formula	space group	case	theory	remark	volume [Å³/atom]	experiment
scheelite-type NaO4I	-	-	r²SCAN	doubtful	13.8	volume = 14.18 Å³/atom (diffraction)
Al4P3As	R3m	-	GGA-PBEsol	-	21.1	-
Na2HgS2	I4/mmm	-	GGA-PBEsol	-	25.6	-
zinc-blende aluminum arsenide	-	(111) plane strained biaxially by -1%	PET-MAD-S 1.6+D3(BJ) (machine-learned potential)	-	22.3	unstrained AlAs (F-43m): volume = 22.67 Å³/atom (diffraction)
rhodium	Fm-3m	-	optB86b-vdW	-	13.8	volume = 13.75 Å³/atom (diffraction)
Nb3Sb	Pm-3n	at 9 GPa	GGA-PBEsol	-	17.2	Nb3Sb (Pm-3n) at ambient pressure: volume = 18.24 Å³/atom (diffraction)
L12 PtCu3	-	-	EAM (force field)	-	11.8	-
alpha-Ta2C	P-3m1	-	MACE-MPA-0 (machine-learned potential)	-	13.8	volume = 13.77 Å³/atom (293 K, diffraction)
BaHgO2	R-3m	(0001) plane strained biaxially by -1.5%	SCAN	-	23.5	unstrained BaHgO2 (P6322): volume = 20.59 Å³/atom (diffraction)
GaAl2NP2	P3m1	-	GGA-PBEsol	-	16.9	-
β-BaCu2S2	-	(001) plane strained biaxially by -3%	GGA-PBE	-	18.7	unstrained BaCu2S2 (Pnma): volume = 19.67 Å³/atom (diffraction)
Rb2O6IBr	R3m	-	PET-OMAD-S (machine-learned potential)	-	18.1	-
YCd	Pm-3m	-	LDA	-	24.0	volume = 25.72 Å³/atom (diffraction)
PtTe	P63/mmc	-	CHGNet 0.3.0 (machine-learned potential)	-	22.3	volume = 19.93 Å³/atom (diffraction)
NbCo2Ga	P4/mmm	-	GGA-PBE	-	13.1	NbCo2Ga (Fm-3m): volume = 13.17 Å³/atom (diffraction)
LiPt7	Fm-3m	-	AM05	-	14.4	volume = 14.41 Å³/atom (diffraction)
rock-salt CaS	Fm-3m	-	GGA-PBE	-	23.4	volume = 23.03 Å³/atom (diffraction)
RuO2	P42/mnm	+1% uniaxial strain along [110]	GGA-PBEsol	-	10.3	unstrained RuO2 (P42/mnm): volume = 10.46 Å³/atom (diffraction)
Li2CuP	P63/mmc	-	optB88-vdW	-	13.7	volume = 13.67 Å³/atom (150 K, diffraction)
SiRuGe	P4/nmm	-	PET-MAD-S 1.6 (machine-learned potential)	-	15.1	-
YAg	Pm-3m	-	LDA	-	22.2	volume = 23.52 Å³/atom (diffraction)
Mg2RhAu	P4/mmm	-	r²SCAN	-	15.8	-
rock-salt zirconium nitride	Fm-3m	-	r²SCAN	-	12.1	volume = 11.99 Å³/atom (diffraction)
hcp Mg	P63/mmc	-	GGA-PBEsol	-	22.5	volume = 23.24 Å³/atom (diffraction)